First-principles data

At the r2SCAN+rVV10 level, the (11$\bar{2}$0) face of rhombohedral CsLuS$_{2}$ (#166) (7.9-Å-thick slab) shows an ionization potential of 4.44 eV. At the DFT (PBE) level, the (101) surface of Bi2O2S (I4/mmm) (3.7 Å film) shows a surface energy of 0.25 J/m². At the DFT (LDA) level, the (110) surface of MgO (Fm-3m) (6.0 Å film) (remark: doubtful: it includes the strain energy of another functional's geometry) shows a surface energy of 2.58 J/m². As measured, MgO (Fm-3m) has a mean surface energy of 1 J/m² (298 K, in vacuum or inert gas). At the DFT (PBE) level, orthorhombic Ba$_{2}$HfO$_{5}$SZr (#74) shows a hole mass (harmonic mean over directions) of 0.940 m_e and an energy of mixing from Ba2HfZrO6 and Ba2HfZrS6 in the P4/mmm structure of 53.04 meV/atom. According to DFT (PBE), Tl4In4ICl3Br4 (I4mm) (remark: doubtful: the cell and its end members may not have kept one structure) has an energy of mixing from TlInClBr and TlInIBr in the P4mm structure of 5.102 meV/atom. According to MACE-MPA-0 (machine-learned potential), monoclinic ordered Zn$_{0.5}$Cd$_{0.5}$Ge$_{0.5}$Si$_{0.5}$O$_{3}$ (#7) has a transverse speed of sound in a polycrystal of 4.027 km/s and an elastic Debye temperature of 627.3 K. According to DFT (PBEsol), the (1 0 0) face of rutile hafnium oxide (7.2-Å-thick slab) has an electron affinity of 3.79 eV. Measurements on HfO2 (phase not stated) find an electron affinity of 2.7 eV. At the DFT (PBE) level, the (1 1 0) face of zinc-blende cadmium oxide (7.2-Å-thick slab) shows an ionization potential of 5.68 eV. At the DFT (PBE) level, orthorhombic P$_{2}$SSi$_{2}$ (#36) shows a mean electron effective mass of 0.35 electron masses. According to DFT (PBEsol), Cl incorporated on the S sublattice in tetragonal iron indium sulfide (FeIn$_{2}$S$_{4}$) (#141) (1 out of 16) has a density of states within about 0.4 eV of the Fermi level of 0.401 states/eV per atom, a spin polarisation near the Fermi level of -97.15 %, a net spin moment of the cell of 15 μB and a largest spin moment on one atom of 2.986 μB. According to PBE+D3(BJ), trigonal ordered In$_{0.25}$Ga$_{0.75}$Te$_{0.5}$Se$_{0.5}$ (#156) has a lattice constant a of 3.996 Å and a lattice constant c of 16.40 Å. According to DFT (PBE), Ga incorporated on the Pb sublattice (site 1 of 2) in monoclinic ordered PbW$_{0.5}$Mo$_{0.5}$O$_{4}$ (#5) (1 out of 4) has a lattice constant a of 7.623 Å, a lattice constant b of 12.37 Å, a lattice constant c of 5.425 Å, a mean distance from the doped site to its 8 nearest neighbours of 2.714 Å and a change in volume per atom of -0.800 %. At the HSE06@PBE level, the (001) surface of rock-salt CsCl (Fm-3m) (3.5 Å film) shows a theoretical band gap of 5.61 eV. Measurements on bulk CsCl (CsCl type, Pm-3m) find a band gap of 8.3 eV (mostly low-temperature values). According to DFT (PBEsol), monoclinic B$_{2}$InMnV (#12) has a theoretical band gap of 0.00 eV. According to HSE06@PBE, a neutral O self-interstitial in trigonal Cd$_{3}$MgO$_{6}$Zn$_{2}$ (#156) (36-atom supercell) has a theoretical widest gap near the Fermi level of 1.607 eV and a theoretical gap between filled and empty levels of 1.607 eV. According to DFT (PBEsol), monoclinic Ge$_{2}$N$_{4}$Sn (#11) (remark: doubtful) has a static dielectric constant of 13.2. At the DFT (r2SCAN) level, rhombohedral PtRh (#166) shows a formation energy of 0.00 eV per atom. According to DFT (PBE), the (11$\bar{2}$0) face of rhombohedral ordered Cd$_{0.2}$Hg$_{0.2}$Zn$_{0.6}$S (#160) (7.8-Å-thick slab) has a theoretical band gap of 2.17 eV. At the PW91 level, a neutral O vacancy (next to 1 Al, 2 Ga and 1 In) in monoclinic ordered In$_{0.5}$GaAl$_{0.5}$O$_{3}$ (#8) (30-atom cell, chemical potentials of the pure elements) (remark: doubtful: it includes the strain energy of another functional's geometry) shows a formation energy of 3.38 eV. According to DFT (PBE), a (110) surface slab of lanthanum dicarbide (LaC$_{2}$) (thickness ~14 Å, Y replacing the outermost La atoms) has a work function of 2.87 eV. According to DFT (PBE), Mn substituting for Mo (site 2 of 2) in Mo3CrN4 (P-6m2) (1 in 12) has a lattice constant a of 2.812 Å, a lattice constant c of 11.14 Å and a mean distance from the doped site to its 6 nearest neighbours of 2.188 Å. At the WC level, the (0 1 0) face of monoclinic ordered Hf$_{0.5}$Ti$_{0.5}$Se$_{2}$ (#7) (19.4-Å-thick slab) shows an ionization potential of 5.69 eV. According to PBE+D3, chalcopyrite copper gallium diselenide (#122) has a volume of 22.1 Å³ per atom. Measurements on CuGaSe2 (I-42d) find a volume of 21.76 Å³/atom (293 K, diffraction). According to HSE06@PBE, the (001) surface of Ag4WO4 (I4/mmm) (4.8 Å film) has a theoretical smallest direct gap of 2.928 eV.